Formula & Space group & System & Functional & Remark & Result & measured \\
\hline
Sn₂ZrHfO₆ & R3m, No. 160 & - & MACE-MPA-0 (machine-learned potential) & - & V/N 15 Å^3/atom & - \\
Li₂FeO₃ & Cmc2₁, No. 36 & - & PBE & doubtful: it includes the strain energy of another functional's geometry & heat of formation -1.6 eV atom⁻¹ & - \\
CuInW2O8 & P2 & - & SevenNet-0 (machine-learned potential) & without LO-TO splitting & highest-frequency Γ mode without LO–TO splitting 802 cm^-1 & - \\
Sc₃Ga₂Al₃N₈ & P3m1, No. 156 & - & PET-MAD-S 1.6 (machine-learned potential) & - & minimum optical phonon frequency ω_min at the Γ point (imaginary modes negative) 51.38 cm^-1 & - \\
B₃Ta₃N₈ & Pm, No. 6 & - & PBE & - & average Ta-site bond length (4 nearest neighbors) 1.959 Å & - \\
Co₆TiSiGe₅ & P6mm, No. 183 & - & LDA & - & DOS near E_F (about ±0.4 eV) 0.771 states/eV per atom; largest atomic spin magnetic moment 0.003 μB & - \\
CdZn₅O₆ & Cm, No. 8 & under biaxial strain of +0.8% in the (100) plane & AM05 & - & electron effective mass 0.12 m_e & - \\
Sc₃InB & Pm3̄m, No. 221 & keeping the Sc₃InN lattice & SCAN & - & theoretical band gap E_g 0.0 eV & - \\
L12 PtNi3 & Pm-3m & - & SevenNet-l3i5 (machine-learned potential) & - & heat of formation -0.1 eV atom⁻¹ & - \\
SnAsSe₃ & - & 2D sheet & LDA & - & E_vac − E_CBM 4.7 eV & - \\
ordered In₀.₈₇₅Ga₀.₁₂₅As & Pm, No. 6 & under biaxial strain of -1.5% in the (001) plane & LDA & - & elastic strain energy 4.991 meV per atom; ⟨σ_∥⟩ (tension positive) -1.988 GPa & - \\
Hf₃Ta₃BC₅ & Cm, No. 8 & under biaxial strain of -0.8% in the (001) plane & r2SCAN & - & theoretical band gap E_g 0.0 eV & - \\
In₆TeS₅ & - & 2D sheet, +1.5% uniaxial strain along the shortest lattice vector & SevenNet-0 (machine-learned potential) & - & elastic strain energy 0.774 meV per atom; uniaxial membrane stress (negative in compression) 0.503 N/m & - \\
ordered CdSe₀.₅Te₀.₅ & P4̄m2, No. 115 & +3% biaxial (001) strain at constant perpendicular cell length & PBEsol & - & ⟨σ_∥⟩ (tension positive) 2.612 GPa & - \\
ScGaAl2N4 & P-42m & -1.6% biaxial strain in the (001) plane & B3LYP & - & theoretical minimum vertical band gap 5.286 eV & - \\
ordered Ge₀.₅Si₀.₅O₂ & P2₁, No. 4 & +0.5% strain applied along the [100] axis & HSEsol & - & theoretical minimum vertical band gap 6.443 eV & - \\
MgCd₅Se₃Te₃ & P3m1, No. 156 & - & PBE+D3(BJ) & doubtful: the cell isn't fully relaxed & heat of formation -0.6 eV atom⁻¹ & - \\
In2SbAs & Cm & R3m order & PET-OMat-S (machine-learned potential) & - & configurational energy (Cm ordering taken as zero) 10.34 meV per atom & - \\
Sr2ZnWO6 & P21/c & +0.75% uniaxial strain along [010] & PET-MAD-S 1.6 (machine-learned potential) & - & elastic strain energy 0.351 meV per atom; σ (uniaxial, tension positive) 1.217 GPa & - \\
rutile lead dioxide & - & - & MACE-MPA-0 (machine-learned potential) & without LO-TO splitting & highest-frequency Γ mode without LO–TO splitting 600 cm^-1 & highest zone-centre phonon 653 cm⁻¹ (Raman) \\
NaH2OCl & Cmcm & at 4.5 GPa & PBEsol & - & V/N 12 Å^3/atom & - \\
ordered Zr₀.₅Ti₀.₅N & P3̄m1, No. 164 & keeping the ZrMoN₂ lattice & PW91 & - & theoretical band gap E_g 0.0 eV & - \\
matlockite-type BaFCl & P4/nmm & - & r2SCAN+D3(BJ) & - & minimum optical phonon frequency ω_min at the Γ point (imaginary modes negative) 82.67 cm^-1; one-third of the trace of the high-frequency dielectric tensor 2.835; long-wavelength index of refraction (isotropic average) 1.684; birefringence (n_e − n_o) -0.012 & refractive index 1.64 (tetragonal, at 589 nm) \\
ZrSi5N8 & Pm & - & PET-OMat-S (machine-learned potential) & - & heat of formation -1.1 eV atom⁻¹ & - \\
MgZnMnO₄ & Imma, No. 74 & - & r2SCAN & - & magnetic moment per atom 0.0 μ_B/atom & - \\
CoAu₂Ag & Pmm2, No. 25 & under biaxial strain of +1% in the (001) plane & PBE & - & magnetic moment per atom 0.4 μ_B/atom & - \\
SnCoZr2Ge3 & Cmcm & - & PBE & - & cell parameter a 3.952 Å; b 33.01 Å; lattice constant c 3.923 Å & - \\
Pb6SSe3Te2 & P3m1 & - & r2SCAN & - & V/N 31 Å^3/atom & - \\
cubic indium nitride & - & under biaxial strain of -3% in the (001) plane & PET-OMat-S (machine-learned potential) & without LO-TO splitting & highest-frequency Γ mode without LO–TO splitting 468 cm^-1 & InN (F-43m): highest zone-centre phonon 457 cm⁻¹ (film, Raman scattering) \\
periclase (magnesium oxide) & - & under biaxial strain of +0.8% in the (111) plane & PBE & - & static relative permittivity 11 & unstrained MgO (Fm-3m): static permittivity 9.6 (298 K) \\
SnGe₂S₃ & Cm, No. 8 & - & PBEsol & doubtful: it relaxed to a cell whose proportions differ from the given one's by over 8% & K_0 43 GPa & - \\
Nb2WMoS8 & Pmm2 & +3% uniaxial strain along [100] & PBE+D3(BJ) & doubtful & DOS near E_F (about ±0.4 eV) 0.439 states/eV per atom & - \\